When C1 N1 Nb2 (space group Imm2, #44) is calculated with PBE, the a-axis lattice constant is 3.007 Å, the lattice constant b is 5.735 Å and the lattice parameter c is 5.209 Å.

When In substituting for Zn in MgZnF4 (space group Cmmm) (1 in 4) is calculated with PBE, the a-axis lattice constant is 6.851 Å, the lattice constant b is 6.833 Å, the lattice parameter c is 3.186 Å, the average of the 6 shortest interatomic distances from the doping site is 2.257 Å and the ΔV<sub>atom</sub>/V<sub>atom</sub> is 5.589 %.

We ran PBEsol on Co1 Si4 W1 (space group P4/mmm, #123) and found that its a-axis lattice constant is 3.522 Å and its lattice parameter c is 6.718 Å.

Measurements on Ca2CuO3 (Immm) find a = 3.259, b = 3.779, c = 12.239 Å (diffraction, on the paper's own axes) and a density of 4.21 g/cm³ (single crystal, X-ray density). When Ca2CuO3 (space group Immm) is calculated with PBEsol, the a-axis lattice constant is 3.236 Å, the lattice constant b is 3.781 Å, the lattice parameter c is 12.04 Å, the crystallographic density D<sub>x</sub> is 4.322 g cm⁻³, the mean nearest-neighbour distance is 2.038 Å and the shortest interatomic distance is 1.891 Å.

When GaSbSeTe2 (space group Imm2) is calculated with PBEsol, the a-axis lattice constant is 4.132 Å, the lattice constant b is 5.990 Å, the lattice parameter c is 21.43 Å, the crystallographic density D<sub>x</sub> is 6.582 g cm⁻³, the mean nearest-neighbour distance is 2.890 Å and the mean Se–neighbor distance (6 nearest neighbors) is 3.009 Å.

We ran PBE on Cs4 F12 Ir1 Pt1 (space group P-3m1, #164) and found that its a-axis lattice constant is 6.348 Å and its lattice parameter c is 10.51 Å.

Measurements on Sc2In (P63/mmc) find a = 5.05, c = 6.3 Å (powder). When Sc2In (space group P63/mmc) is calculated with PBE, the a-axis lattice constant is 5.048 Å, the lattice parameter c is 6.280 Å, the crystallographic density D<sub>x</sub> is 4.905 g cm⁻³, the mean nearest-neighbour distance is 2.990 Å and the shortest interatomic distance is 2.915 Å.

When C2 N3 Ti5 (space group C2/m, #12) is calculated with r2SCAN, the a-axis lattice constant is 10.00 Å, the lattice constant b is 3.015 Å and the lattice parameter c is 7.401 Å.